Calculations on Ga3BP3Sb (Amm2) (on the lattice of Al3BP3Sb) with r2SCAN yield a computed band gap of 1.1 eV.
With PBEsol, we obtain for AuTa (Cmmm) an average volume per atom of 17 Å³/atom.
Calculations on Al2PSb (P3m1) with PBEsol yield an average volume per atom of 24 Å³/atom.
With r2SCAN, we obtain for In2CuCa (Cmcm) (at p = 1 GPa) an average volume per atom of 22 Å³/atom. In the lab, In2CuCa (Cmcm) at ambient pressure shows a volume of 22.09 Å³/atom (diffraction).
Calculations on GaCo2Zn (Fm-3m) with HSE06 yield an average volume per atom of 11 Å³/atom.
Calculations on Tl2PbICl3 (Cm) with AM05 yield a conduction-band effective mass of 0.70 mₑ.
Calculations on SiGe3C6 (Cm) with r2SCAN yield a direction-averaged hole mass m_h (harmonic mean) of 0.275 mₑ and a Γ-point frequency of the computational cell's topmost phonon branch of 936.9 cm⁻¹.
With LDA, we obtain for chalcopyrite AlGaAs2 (I-42d) an average volume per atom of 22 Å³/atom.